At the r2SCAN+U+rVV10 level, CsTiCl3 (P63/mmc) shows a volume of 28.0 Å³ per atom.

According to r2SCAN meta-GGA, MgSn2F6 (P2_1/c, #14) has a volume of 18.6 Å³ per atom.

At the r2SCAN+rVV10 level, CuNiS6 (P2/m, #10) shows a volume of 17.2 Å³ per atom.

At the r2SCAN meta-GGA level, manganese(III) sulfate (P-1, #2) shows a volume of 12.8 Å³ per atom.

In experiments on Dy2O3 (Ia-3), the volume is 15.01 Å³/atom (diffraction). According to r2SCAN meta-GGA, dysprosium oxide (R-3c, #167) has a volume of 14.5 Å³ per atom.

As measured, Ca2CuO2Br2 (I4/mmm) has a volume of 18.52 Å³/atom (diffraction). At the r2SCAN+rVV10 level, Ca2CuO2Br2 (I4/mmm) shows a volume of 18.2 Å³ per atom.

At the r2SCAN+rVV10 level, Mn3TiO6 (R3) shows a volume of 10.1 Å³ per atom.

According to r2SCAN meta-GGA, Nb2SiB2 (P6_3/mmc, #194) (non-spin-polarized) has a volume of 12.1 Å³ per atom.